r2SCAN+rVV10 gives CsRbO (space group Pnma) a volume per atom of 28 Å³/atom.

HSE06 gives Si2O3(SO4) (space group P41212) a volume per atom of 15 Å³/atom.

As measured, MgF2 (P42/mnm) has a volume of 10.87 Å³/atom (diffraction). r2SCAN+D3 predicts that MgF2 (space group I41/amd) has a volume per atom of 12 Å³/atom.

r²SCAN gives RhPtGa2 (space group P21) a volume per atom of 14 Å³/atom.

r²SCAN predicts that KBaCd3As3 (space group P4/nmm) has a volume per atom of 27 Å³/atom.

r2SCAN+rVV10 predicts that Ba2AsF (space group I-42d) has a volume per atom of 30 Å³/atom.

r²SCAN gives pyrite-type MgSe2 (space group Pa-3) a volume per atom of 23 Å³/atom.

r²SCAN gives CaNi3Mn4O12 (space group Im-3) a volume per atom of 9 Å³/atom.

r2SCAN+rVV10 gives PbHg2F6 (space group I4/mmm) a volume per atom of 15 Å³/atom.

As measured, TlInTe2 (I4/mcm) has a volume of 32.38 Å³/atom (diffraction). r²SCAN predicts that TlInTe2 (space group I-4m2) has a volume per atom of 36 Å³/atom.

r2SCAN+rVV10 gives ZnBe2MoN4 (space group I-4) a volume per atom of 10 Å³/atom.

r²SCAN predicts that Cu3TaTe4 (space group P-43m) has a volume per atom of 26 Å³/atom.

GGA-PBE gives CoZnGa2 (space group P42nm) a volume per atom of 16 Å³/atom.

GGA-PBE predicts that CuBe3 (space group P63/mmc) has a volume per atom of 9 Å³/atom.

r²SCAN predicts that LiMg2Zr4Cu (space group P4/mmm) has a volume per atom of 21 Å³/atom.

r²SCAN predicts that Tl3VO4 (space group Ama2) has a volume per atom of 19 Å³/atom.